{"formula": "B11 AgZr", "observed": "volume 19.85 Å³/atom (diffraction)", "xc": "DFT (PBEsol)", "average volume per atom [Å³/atom]": 19}
{"formula": "HfSiC2", "sg": "R3m", "xc": "DFT (PBEsol)", "remark": "doubtful", "CBM effective mass [m0]": 0.46}
{"formula": "TaSiC2", "sg": "P3m1", "xc": "DFT (PBEsol)", "Debye temperature (elastic) [K]": 512.7}
{"formula": "zinc-blende AlAs", "sg": "F-43m", "case": "+1.6% biaxial strain in the (111) plane, other dimensions held", "observed": "unstrained AlAs (F-43m): smallest direct gap 3.02 eV", "xc": "DFT (PBE)", "calculated lowest direct band-gap energy E_dir [eV]": 1.619}
{"formula": "cubic NbRuSi", "sg": "F-43m", "xc": "DFT-LDA", "softest optical mode frequency at q = 0 (negative if unstable) [cm⁻¹]": 206.1}
{"formula": "C15 LaRh2", "sg": "Fd-3m", "case": "cell parameters taken from LaPt2", "xc": "DFT (PBEsol)", "λ": 0.329, "electron mean free path at 300 K [nm]": 5.666}
{"formula": "alpha-Ti", "sg": "P63/mmc", "case": "at 6 GPa", "observed": "Ti (P63/mmc) at ambient pressure: density 4.5 g/cm³ (298 K); Ti (hcp (A3), P63/mmc) at ambient pressure: a = 2.95, c = 4.7 Å", "xc": "DFT (PBEsol)", "unit-cell edge length a [Å]": 2.856, "unit-cell edge length c [Å]": 4.519, "ρ_calc [g/cm³]": 4.979, "mean distance to the closest neighbouring atom [Å]": 2.797, "distance from titanium to the closest atom in its first coordination shell [Å]": 2.797, "first-shell Ti bond distance (max.) [Å]": 2.856}
{"formula": "rock-salt SeSr", "case": "+2.25% shear, axes [001] and [110]", "xc": "DFT (PBEsol)", "shear modulus (VRH average) [GPa]": 29.22, "aggregate Young's modulus Y (VRH) [GPa]": 72.20, "energy relative to the unstrained structure [meV/atom]": 1.004, "shear stress [GPa]": 0.482, "νH": 0.236}
{"formula": "rhombohedral CCaN2", "sg": "R-3m", "case": "+1.5% strain applied along the [0001] axis", "observed": "unstrained CCaN2 (R-3m): volume 14.54 Å³/atom (diffraction)", "xc": "PET-OMat-S (machine-learned potential)", "average volume per atom [Å³/atom]": 15}
{"formula": "Al2PAs", "sg": "P-4m2", "xc": "DFT (r2SCAN)", "calculated lowest direct band-gap energy E_dir [eV]": 1.807}
{"formula": "trigonal Cd2Sb2Sr", "sg": "P-3m1", "xc": "DFT (PBE)", "E_form [eV/atom]": -0.5}
{"formula": "body-centered tetragonal In", "case": "(110) biaxial strain, ε = +1.5%", "observed": "unstrained In (I4/mmm): resistivity 8.8 μΩ cm (293 K)", "xc": "DFT (r2SCAN)", "remark": "doubtful", "electron-phonon resistivity at 300 K [micro-ohm cm]": 10}
{"formula": "fcc Cu", "case": "pressurized to 8 GPa", "observed": "Cu (fcc, Fm-3m) at ambient pressure: resistivity 1.7 μΩ cm (bulk)", "xc": "DFT (PBEsol)", "electron-phonon resistivity at 300 K [micro-ohm cm]": 1}
{"formula": "tetragonal MgS3Zn2", "sg": "I-4m2", "case": "cell parameters taken from CdZn2S3", "xc": "revPBE", "direction-averaged hole mass mh (harmonic mean) [m0]": 0.489}
{"formula": "tetragonal Ga2N4ScY", "sg": "P4mm", "xc": "mBJ", "remark": "doubtful", "direction-averaged hole mass mh (harmonic mean) [m0]": 0.767}
{"formula": "fcc Ca", "case": "(001) biaxial strain, ε = -4.5%", "xc": "MEAM (force field)", "energy relative to the unstrained structure [meV/atom]": 12.89, "average in-plane stress (tensile positive) [GPa]": -1.175}
{"formula": "monoclinic As2BaMg2", "sg": "C2/m", "xc": "DFT (PBEsol)", "shear modulus (VRH average) [GPa]": 34.97, "aggregate Young's modulus Y (VRH) [GPa]": 84.76, "Γ-point frequency of the computational cell's topmost phonon branch [cm⁻¹]": 296.5, "νH": 0.212, "longitudinal acoustic velocity (polycrystalline average) [km/s]": 4.761, "transverse elastic wave velocity in the polycrystal [km/s]": 2.878}
{"formula": "fluorite-type H2Ti", "case": "(001) biaxial strain, ε = +1%", "xc": "DFT (PBE)", "near-Fermi-level density of states (DOS, window half-width ≈ 0.2 eV) [states/eV per atom]": 0.540, "Fermi-surface average of vF [10⁵ m/s]": 2.045, "ħω_p (directional average) [eV]": 2.913, "ħω_p,ab [eV]": 2.938, "intraband plasma energy for polarisation parallel to the c axis [eV]": 2.863, "(ρλ)_avg over directions [10⁻¹⁶ Ω m²]": 12.67}
{"formula": "AuCd-type MoPt", "xc": "DFT-LDA", "near-Fermi-level density of states (DOS, window half-width ≈ 0.2 eV) [states/eV per atom]": 0.703, "Fermi-surface average of vF [10⁵ m/s]": 3.840}
{"formula": "tetragonal CHfN2Zr2", "sg": "I4mm", "xc": "DFT (r2SCAN)", "near-Fermi-level density of states (DOS, window half-width ≈ 0.2 eV) [states/eV per atom]": 0.235}
{"formula": "tetragonal BaSi4", "sg": "I4/mmm", "xc": "MACE-MPA-0 (machine-learned potential)", "E_form [eV/atom]": -0.1}
{"formula": "tetragonal O2Zr", "sg": "P42/nmc", "xc": "DFT (PBEsol)", "remark": "doubtful", "direction-averaged hole mass mh (harmonic mean) [m0]": 1.564}
{"formula": "hexagonal PTa", "sg": "P-6m2", "observed": "PTa (I41md): resistivity 77.98 μΩ cm (single crystal, in the basal plane, 300 K, dc transport in a PPMS)", "xc": "DFT (r2SCAN)", "remark": "doubtful", "phonon-limited in-plane resistivity ρab at 300 K [micro-ohm cm]": 28.87, "c-axis ρe-ph at 300 K [micro-ohm cm]": 12.72, "λ": 0.078, "electron mean free path at 300 K [nm]": 26.25}
{"formula": "fcc Pb", "observed": "volume 30.32 Å³/atom (diffraction)", "xc": "DFT-LDA", "average volume per atom [Å³/atom]": 29}